First-principles data

## half-Heusler LiMgSb
r²SCAN+rVV10 results
volume per atom: 24 Å³ per atom

## Cd$_{5}$ZnO$_{6}$ (C2/m, No. 12)
r2SCAN results
volume per atom: 12 Å³ per atom

## InNbO$_{3}$ (R3m, No. 160)
r2SCAN results
volume per atom: 14 Å³ per atom

## LaGeO2N (C2/c, no. 15)
r²SCAN+rVV10 results
volume per atom: 16 Å³ per atom

## SrZnSb$_{2}$ (Pnma, No. 62)
r²SCAN+rVV10 results
volume per atom: 28 Å³ per atom
measured: volume = 28.08 Å³/atom (diffraction)

## ordered AgAlTe$_{0.5}$Se$_{1.5}$ (C2, No. 5)
r²SCAN+rVV10 results
volume per atom: 26 Å³ per atom

## CsSc$_{3}$Zr$_{4}$N$_{8}$ (R-3m, No. 166)
r²SCAN+rVV10 results
volume per atom: 13 Å³ per atom

## CsBaMnCrN$_{4}$ (Pbcm, No. 57)
r2SCAN results
volume per atom: 18 Å³ per atom